DFT results

1. C24H12Cl4N4O2S8 (P-1), at 2 GPa: r2SCAN+D3(BJ) unit-cell parameter a 3.549 Å, b 11.60 Å, c 15.47 Å, theoretical density 2.101 g/cm³, nearest-neighbor distance averaged over all atoms 1.303 Å, min. O–1NN distance 1.254 Å [measured: C24H12Cl4N4O2S8 (P-1): a = 3.757, b = 12.243, c = 15.804 Å (293.1 K, X-ray diffraction, on the paper's own axes)]
2. D019 Ni3Sn: DFT-r2SCAN unit-cell parameter a 5.249 Å, c 4.212 Å, theoretical density 9.739 g/cm³, nearest-neighbor distance averaged over all atoms 2.540 Å [measured: a = 5.3 Å (LT, Mg3Cd type, XRD)]
3. tetragonal Bi2 O1 S2 (P4/nmm, No. 129), ε_biax = -1.5% in the (001) plane: HSE06+D3 unit-cell parameter a 3.871 Å, c 14.15 Å, theoretical density 7.803 g/cm³, nearest-neighbor distance averaged over all atoms 2.478 Å, min. O–1NN distance 2.314 Å, longest O bond length in the first coordination shell 2.314 Å [measured: unstrained Bi2 O1 S2 (tetragonal layered, CeOBiS2 type, P4/nmm): a = 3.961, c = 13.802 Å (300 K, synchrotron powder XRD)]
4. orthorhombic Ge3 S1 Se2 (Amm2, No. 38), ε_biax = +0.8% in the (001) plane: r2SCAN+rVV10 unit-cell parameter a 3.750 Å, b 9.091 Å, c 8.195 Å, theoretical density 4.849 g/cm³, nearest-neighbor distance averaged over all atoms 2.501 Å, min. Se–1NN distance 2.511 Å
5. monoclinic ordered Cs2Rb2Zn0.5Hg0.5Bi2 (C2/m, No. 12), at 1.5 gigapascals: DFT-HSE06 unit-cell parameter a 20.97 Å, b 6.182 Å, c 10.72 Å, theoretical density 4.790 g/cm³, nearest-neighbor distance averaged over all atoms 3.275 Å, min. Cs–1NN distance 3.698 Å
6. MnPdPtO6 (P312): r2SCAN+rVV10 unit-cell parameter a 5.224 Å, c 4.212 Å, theoretical density 7.546 g/cm³, nearest-neighbor distance averaged over all atoms 1.947 Å
7. rhombohedral Al1 Hf3 Ru4 (R-3m, No. 166): DFT-r2SCAN unit-cell parameter a 4.491 Å, c 21.95 Å, theoretical density 12.56 g/cm³, nearest-neighbor distance averaged over all atoms 2.691 Å
8. rhombohedral Cu4 Pt3 (R3m, No. 160), at 3 gigapascals: DFT-r2SCAN unit-cell parameter a 2.686 Å, c 44.46 Å, theoretical density 15.05 g/cm³, nearest-neighbor distance averaged over all atoms 2.566 Å, min. Cu–1NN distance 2.486 Å, longest Cu bond length in the first coordination shell 2.686 Å
9. trigonal ordered WReS2.5Te1.5 (P3m1, No. 156), ε_biax = +2% in the (0001) plane: r2SCAN+D3(BJ) unit-cell parameter a 3.299 Å, c 26.14 Å, theoretical density 8.647 g/cm³, nearest-neighbor distance averaged over all atoms 2.516 Å, min. Te–1NN distance 2.698 Å, longest Te bond length in the first coordination shell 2.765 Å
10. FeAl6Ge2 (P-62m): DFT-PBEsol unit-cell parameter a 6.721 Å, c 3.617 Å, theoretical density 4.259 g/cm³, nearest-neighbor distance averaged over all atoms 2.480 Å
11. rhombohedral Mg1 Pb3 S3 Se1 (R3m, No. 160): DFT-r2SCAN unit-cell parameter a 4.104 Å, c 41.12 Å, theoretical density 6.818 g/cm³, nearest-neighbor distance averaged over all atoms 2.886 Å, min. S–1NN distance 2.728 Å, longest S bond length in the first coordination shell 2.994 Å
12. trigonal Fe2 O9 Sn1 Sr3 (P-3m1, No. 164): DFT-PBEsol unit-cell parameter a 5.494 Å, c 6.746 Å, theoretical density 6.001 g/cm³, nearest-neighbor distance averaged over all atoms 2.070 Å